DFT results

* tetragonal Gd2ReO5 (gadolinium rhenium oxide) [P4/n]: r2SCAN mean atomic volume 13.1 Å³ per atom [measured: volume = 13.13 Å³/atom (diffraction)]
* rhombohedral Mn-Fe-Co compound MnFe4Co2 [R-3m]: r2SCAN largest atomic magnetic moment 3.29 μB, Js 2.49 T, absolute spin polarisation at the Fermi level 52 %, magnetic energy difference ΔE = E_other − EFM (lowest-energy other order) 128.1 meV per magnetic atom
* rhombohedral NaNi3BiS2 (sodium nickel bismuth sulfide) [R-3m]: r2SCAN+rVV10 ΔEf -0.40 eV per atom
* triclinic ScRhS3 (scandium rhodium sulfide) [P-1]: r2SCAN mean atomic volume 19.3 Å³ per atom
* monoclinic Zr-Ni-Zn compound Zr2Ni6Zn [C2/m]: r2SCAN net magnetic moment μ 0.00 μB per atom
* monoclinic IrS2 (iridium disulfide) [C2/m]: r2SCAN mass per unit volume 8.35 g/cm3, energy relative to the most stable decomposition products 27 meV per atom, atomisation energy per atom 4.84 eV per atom, electronic DOS g(EF) 0.31 per eV per atom [measured: IrS2 (Pnma): density = 8.43 g/cm³ (300 K), cohesive energy = 4.77 eV per atom]
* Cs2LiLaF6 [Fm-3m]: r2SCAN0 ΔEf -3.61 eV per atom
* orthorhombic Ce-Rh-Zn compound CeRhZn [Pnma]: PBE net magnetic moment μ 0.00 μB per atom
* tetragonal UGeSe [I4/mmm]: r2SCAN largest atomic magnetic moment 2.22 μB, Js 0.00 T, absolute spin polarisation at the Fermi level 0.0 %, magnetic energy difference ΔE = E_other − EFM (lowest-energy other order) -7 meV per magnetic atom [measured: ordered moment = 0.3 μB (UGeTe type, for U)]
* tetragonal Cs3MnBr5 (cesium manganese bromide) [I4/mcm]: r2SCAN+U+rVV10 ΔEf -1.81 eV per atom
* TiSiP [P4/nmm]: r2SCAN shear modulus μ 86 GPa, Young's modulus of elasticity 215 GPa
* monoclinic CsSn2Se5 (cesium tin selenide) [C2]: r2SCAN+rVV10 ΔEf -0.61 eV per atom
* NaAgS [C2/m]: r2SCAN+rVV10 net magnetic moment μ 0.00 μB per atom
* triclinic GaAsO3 [P-1]: r2SCAN+rVV10 net magnetic moment μ 0.00 μB per atom
* tetragonal Hg3ZrGeTe [P4/nmm]: r2SCAN bulk modulus B0 32 GPa
* cubic Rb2CaBeF6 (rubidium calcium beryllium fluoride) [Fm-3m]: r2SCAN+rVV10 net magnetic moment μ 0.00 μB per atom